Simulation summary

Co2SSe (space group P-6m2) was studied in GGA-PBE, where its formation enthalpy equals -0.18 eV per atom.
Within PBE+D3(BJ), a 2D sheet of MoSe₂ is found to have a formation enthalpy of -0.57 eV per atom.
GaHf₂Pt (space group Pmmm) was studied in MACE-MPA-0 (machine-learned potential), where its formation enthalpy equals -0.68 eV per atom.
Within GGA-PBEsol, AsNbPTa (space group Imm2) (superlattice period 3 + 3) is found to have a formation enthalpy of -0.86 eV per atom.
cubic perovskite CdCsF₃ was studied in PET-MAD-S 1.6 (machine-learned potential), where its formation enthalpy equals -2.75 eV per atom.
GeNi₂Si (space group Pmm2) was studied in GGA-PBE, where its formation enthalpy equals -0.31 eV per atom.
Within GGA-PBEsol, CdCu₂K₂MnS₄ (space group P4̄m2) (superlattice period 2 + 2) is found to have a formation enthalpy of -0.68 eV per atom.
Within SevenNet-0 (machine-learned potential), AlRu₂Ti (space group P4/mmm) is found to have a formation enthalpy of -0.82 eV per atom.
Within GGA-PBE, Ga3AlP2Sb2 (space group Cm) is found to have a formation enthalpy of -0.24 eV per atom.
HfN₆Nb₂Ti₂Zr (space group P3m1) (superlattice period 1 + 1) was studied in r²SCAN+rVV10, where its formation enthalpy equals -1.73 eV per atom.
CN₃Ti₄ (space group Cmmm) was studied in MACE-MPA-0 (machine-learned potential), where its formation enthalpy equals -1.59 eV per atom.
TaMoS4 (space group Cm) was studied in optB88-vdW (remark: doubtful: it includes the strain energy of another functional's geometry), where its formation enthalpy equals -1.14 eV per atom.
Within PET-OMat-S (machine-learned potential), CoIrSi₂ (space group Pmc2₁) is found to have a formation enthalpy of -0.60 eV per atom.
Si₂TaY (space group Pmc2₁) was studied in r2SCAN meta-GGA, where its formation enthalpy equals -0.55 eV per atom.
Within rVV10, C₂Nb₂STa₂Te (space group Pmm2) (superlattice period 1 + 1) (remark: doubtful: it includes the strain energy of another functional's geometry) is found to have a formation enthalpy of -0.26 eV per atom.
Within r²SCAN+D4, Ga₂SSe₃Tl₂ (space group P3m1) (remark: doubtful: it includes the strain energy of another functional's geometry) is found to have a formation enthalpy of -0.43 eV per atom.
Within GGA-PBEsol, NbWGe2Si2 (space group Cmmm) (remark: doubtful: it includes the strain energy of another functional's geometry) is found to have a formation enthalpy of -0.33 eV per atom.
Within r2SCAN meta-GGA, As₂Cd (space group I4₁22) is found to have a formation enthalpy of -0.15 eV per atom. Experimentally, As2Cd (I4122) has a formation enthalpy of -23.4 kJ/mol (by electromotive force measurements).
GeMoSi (space group I4mm) was studied in TPSS (remark: doubtful: it includes the strain energy of another functional's geometry), where its formation enthalpy equals -0.37 eV per atom.
A sheet of SnS2 was studied in PET-OMAD-S+D3(BJ) (machine-learned potential), where its formation enthalpy equals -0.48 eV per atom.
Within rSCAN, NiPdPt₂Si₄ (space group Pm) (superlattice period 1 + 1) (remark: doubtful: it includes the strain energy of another functional's geometry) is found to have a formation enthalpy of -0.56 eV per atom.
AlC₂GaTi₄ (space group P3̄m1) (superlattice period 2 + 2) was studied in GGA-PBEsol, where its formation enthalpy equals -0.80 eV per atom.
Within MACE-MPA-0 (machine-learned potential), MgS₂Zn (space group P3m1) is found to have a formation enthalpy of -1.11 eV per atom.
Within GGA-PBEsol, NbO₄V (space group Cmmm) (superlattice period 1 + 1) is found to have a formation enthalpy of -2.59 eV per atom.